PbSiP2 in P3m1 / DFT (PBEsol) / formation energy: 0.06 eV atom⁻¹
NaLaHfZrO6 in F-43m, on the lattice of NaLaHfTiO6 / r2SCAN meta-GGA / calculated electronic band gap: 3.63 eV
AgAu2 in Cmcm, +1% biaxial strain in the (001) plane / DFT (PBE) / DOS within ~0.2 eV of EF: 0.289 states/eV per atom / energy relative to the unstrained structure: 1.045 meV per atom / half-trace of the in-plane stress tensor (compression negative): 0.754 GPa
stannite-type Cu2FeGeS4 / r2SCAN meta-GGA / largest local spin magnetic moment μ_spin: 3.244 μB [lab value: ordered moment 3.5 μB (for Fe, give or take 0.3, at 4.2 K, by neutron diffraction, on a powder)]
MoGeSi in Cm / DFT-LDA / average nearest-neighbor distance at the 10-coordinate Mo site: 2.640 angstrom
NiPS3 in C2/m, +1% biaxial strain in the (001) plane, other dimensions held / r2SCAN+rVV10 / average nearest-neighbor distance: 2.120 angstrom / minimum first-shell distance around P: 2.035 angstrom / first-shell P bond distance (max.): 2.159 angstrom
SnPtS3Se in P3m1, +1.6% biaxial strain in the (0001) plane, other dimensions held / PBE+D3(BJ) / energy relative to the unstrained structure: 5.900 meV per atom / half-trace of the in-plane stress tensor (compression negative): 2.916 GPa
AgSbF2Br2 in P4mm, +1% biaxial strain in the (001) plane, other dimensions held / PBE+D3(BJ) / average nearest-neighbor distance: 2.490 angstrom / minimum first-shell distance around Sb: 2.169 angstrom / first-shell Sb bond distance (max.): 2.169 angstrom
Cs3ErBr6 in Fm-3m / DFT (PBEsol) / net spin moment: 0.30 μB per atom
LiCuH2 in R-3m, started as C2/m / DFT-LDA (remark: doubtful: it includes the strain energy of another functional's geometry) / formation energy: -0.17 eV atom⁻¹
LuBiAl2O6 in R3, -1.2% biaxial strain in the (0001) plane / SevenNet-0 (machine-learned potential) / energy relative to the unstrained structure: 4.136 meV per atom / half-trace of the in-plane stress tensor (compression negative): -5.101 GPa
LaLi6Sc in R-3m / PET-OMat-S (machine-learned potential) / elastic stiffness coefficient c11: 27.30 GPa / elastic stiffness coefficient c12: 19.91 GPa / elastic stiffness coefficient c13: 15.83 GPa / elastic stiffness coefficient c33: 28.82 GPa / elastic stiffness coefficient c44: 1.84 GPa